First-principles data

When NaRb2TlBr6 [R-3] is calculated with r2SCAN meta-GGA, the me* is 0.52 m0.

We ran sX-LDA on ordered Sn₀.₅Ge₀.₅S₂ [I-4] (remark: doubtful: it relaxed to a cell whose proportions differ from the given one's by over 8%) and found that its theoretical lowest direct bandgap is 2.761 eV and its direction-averaged hole mass mh (harmonic mean) is 0.594 m0.

When hexagonal La₂O₃ [P-3m1] (uniaxial [1-100] strain of -0.75%) is calculated with HSE06 hybrid DFT, the theoretical bandgap energy is 5.28 eV. When unstrained La2O3 (P-3m1) is measured, the band gap is 6.0 eV (approximate).

When ordered InAs₀.₅Sb₀.₅ [R3m] is calculated with DFT (PBEsol), the ΔEf is -0.11 eV atom⁻¹.

When Br₂ILa [Cmc2₁] (uniaxial [100] strain of -1%) is calculated with CHGNet 0.3.0+D3(BJ) (machine-learned potential) (remark: doubtful: it relaxed to a cell whose proportions differ from the given one's by over 8%), the min. optical phonon freq. at Γ (imag. as negative) is 31.38 cm⁻¹.

When CaMn2P2 [P-3m1] (-1.5% uniaxial strain along [0001]) is calculated with r2SCAN meta-GGA, the total magnetic moment per atom is 1.20 μ_B/atom.

When AlFeLa₂O₆ [I4/m] is calculated with HISS (remark: not the ground state), the mean atomic volume is 11.3 Å^3/atom.

We ran r2SCAN+D3(BJ)-ATM on ordered Sr₀.₂₅Ca₀.₇₅O [Pm-3m] (+3% (001) biaxial strain, out-of-plane dimension fixed) and found that its εs is 26.1.

When rutile O₂Sn is calculated with GLLB-SC, the theoretical bandgap energy is 3.27 eV. As measured, it has a band gap of 3.5 eV (approximate).

We ran HSE06 hybrid DFT on MoO₃ [P-42₁m] and found that its maximum zone-centre vibrational frequency of the computational cell is 1053 cm⁻¹.

We ran PET-MAD-S 1.6 (machine-learned potential) on YSc4InN6 [Pm] and found that its compression modulus is 177 GPa.

When ordered Mg₀.₇₅Zn₀.₂₅O [Pm-3m] is calculated with HSE06 hybrid DFT (remark: doubtful: it includes the strain energy of another functional's geometry), the ΔEf is -2.50 eV atom⁻¹.

When CsKSe [P4₂/mmc] is calculated with SG4, the min. optical phonon freq. at Γ (imag. as negative) is 46.66 cm⁻¹, the average high-frequency dielectric constant is 3.510 and the directionally averaged long-wavelength refractive index is 1.873.

When AuNb [Pmma] is calculated with DFT-LDA, the ΔEf is -0.18 eV atom⁻¹.

We ran PET-OMAD-S (machine-learned potential) on rock-salt CTa (uniaxial [110] strain of +4.5%) and found that its mean atomic volume is 11.1 Å^3/atom. As measured, unstrained CTa (Fm-3m) has a volume of 11.04 Å³/atom (diffraction).

When AgBiO₈W₂ [P-1] is calculated with HSEsol, the me* is 0.94 m0.